Task: estimate the PET-OMAD-S (machine-learned potential) result for TlBi (R-3m, rhombohedral).
Answer: average volume per atom 29.9 Å³/atom

Task: estimate the DFT (PBEsol) result for AuGaSe2 (P3m1, trigonal).
Answer: average volume per atom 25.3 Å³/atom

Task: estimate the PET-MAD-S 1.6 (machine-learned potential) result for YSc2In3N6 (C2/m, monoclinic) (biaxial ε∥ = +1.5%, (010) plane).
Answer: average volume per atom 12.8 Å³/atom

Q: What does DFT (LDA) give for TiW2ZrSi4 (Pmm2, orthorhombic)?
A: The average volume per atom is 15.1 Å³/atom.

Task: estimate the DFT (PBEsol) result for HfZrO4 (P-4m2) (+2% uniaxial strain along [110]).
Answer: average volume per atom 11.1 Å³/atom

Q: What does DFT (r2SCAN) give for hafnium orthosilicate (P21, monoclinic)?
A: The average volume per atom is 20.1 Å³/atom.
In experiments on HfSiO4 (I41/amd), the volume is 10.73 Å³/atom (diffraction).

Q: What does PET-OMat-S (machine-learned potential) give for Y2MnFeO6 (P-6m2, hexagonal) (P = 4 GPa) (remark: not the ground state)?
A: The average volume per atom is 12.6 Å³/atom.

Task: estimate the GFN1-xTB (tight binding) result for GaAlP2 (P-4m2, tetragonal) (P = 1.5 GPa).
Answer: average volume per atom 21.4 Å³/atom

Q: What does DFT (PBE) give for TaNb3CO3 (R3m, rhombohedral)?
A: The average volume per atom is 11.4 Å³/atom.

Task: estimate the PET-MAD-S 1.6 (machine-learned potential) result for sodium bismuth sulfide (R-3m, rhombohedral) (+3% [11-20] uniaxial strain).
Answer: average volume per atom 24.3 Å³/atom

Task: estimate the PBE+U result for EuCu4Ga2 (I4/mcm, tetragonal).
Answer: average volume per atom 16.6 Å³/atom

Task: estimate the PET-OMAD-S+D3(BJ) (machine-learned potential) result for Ca3SiS (Imma).
Answer: average volume per atom 26.4 Å³/atom

Q: What does DFT (PBE) give for Hg4GeS6 (Cc)?
A: The average volume per atom is 25.3 Å³/atom.

Q: What does PET-OMat-S (machine-learned potential) give for Fe5Co2PdNi2 (P4/mmm, tetragonal) (P = 2 GPa)?
A: The average volume per atom is 11.8 Å³/atom.

Task: estimate the MACE-MPA-0 (machine-learned potential) result for Ru2GeSi (Pmn21, orthorhombic) (biaxial ε∥ = -0.5%, (001) plane).
Answer: average volume per atom 14.3 Å³/atom

Q: What does MACE-MPA-0 (machine-learned potential) give for SrAu2O4 (I41/a, tetragonal)?
A: The average volume per atom is 14.7 Å³/atom.
In experiments on SrAu2O4 (I41/a), the volume is 13.88 Å³/atom (diffraction).